Simulation summary

Formula; Space group; System; lab value; Functional; Remark; Result
In2Al2NSb3; #156; -; -; PET-OMAD-S (machine-learned potential); -; lowest optical phonon frequency at Γ (imaginary shown as negative) 31.14 cm^-1
K3ClBr2; #164; 2 GPa; -; DFT (r2SCAN); -; "lattice constant a 4.456 Å; c-axis lattice parameter 10.92 Å; mass per unit volume 2.764 g/cc; average nearest-neighbor distance 3.134 Å; smallest first-neighbour distance of chlorine 3.081 Å; longest Cl bond length in the first coordination shell 3.081 Å"
Cd4MgSe2Te3; #160; -; -; PET-MAD-S 1.6+D3(BJ) (machine-learned potential); -; "second-order elastic constant C44 11.65 GPa; Hill-averaged Poisson ratio 0.357; aggregate compressional wave velocity V_P 3.359 km s⁻¹; shear sound speed (polycrystalline) 1.584 km s⁻¹; Debye characteristic temperature from elastic data 167.8 K"
Cd6HgS6Se; R3m; -; -; Stillinger-Weber (force field); without LO-TO splitting; highest phonon wavenumber at q = 0 (without LO–TO splitting) 379 cm^-1
ScNbO4 (scandium niobate); #36; -; ScNbO4 (monoclinic wolframite-type, P2/c): band gap 4.8 eV (powder, UV-vis diffuse reflectance); hybrid DFT (HSE06); -; calculated minimum direct band gap 4.571 eV
GaAl4N2As3; #160; +1.5% equibiaxial strain in (0001); -; r2SCAN+SOC; -; cell volume per atom 17.9 Å^3/atom
Ca2Rh3Ni; #166; under uniaxial strain of +2% in the [1-100] direction, other dimensions fixed; -; hybrid DFT (HSE06); -; calculated band gap E_g 0.00 eV
Ti2Al3; #12; -; -; DFT (r2SCAN); -; "N(E) within ~0.2 eV of E_F 0.748 states/eV per atom; direction-averaged Drude plasma frequency 2.941 eV; ρ_0λ averaged over transport directions 15.56 10⁻¹⁶ Ω m²"
HgMoO4 (mercury(II) molybdate); #15; -1.2% equibiaxial strain in (100); unstrained HgMoO4 (C2/c): volume 13.58 Å³/atom (diffraction); DFT (r2SCAN); -; cell volume per atom 13.6 Å^3/atom
ScAlCO; #166; -; volume 11.55 Å³/atom (293 K, diffraction); hybrid DFT (HSE06); -; cell volume per atom 11.5 Å^3/atom
BeHg2Zn2Se5; #119; +2.4% uniaxial strain parallel to [100]; -; PET-OMAD-S+D3(BJ) (machine-learned potential); -; "strain-induced change in total energy 2.519 meV atom⁻¹; uniaxial stress (tension positive) 1.495 GPa"
Ge4S7O; #8; -; -; DFT (LDA); doubtful: it includes the strain energy of another functional's geometry; formation energy from the elements -0.48 eV/atom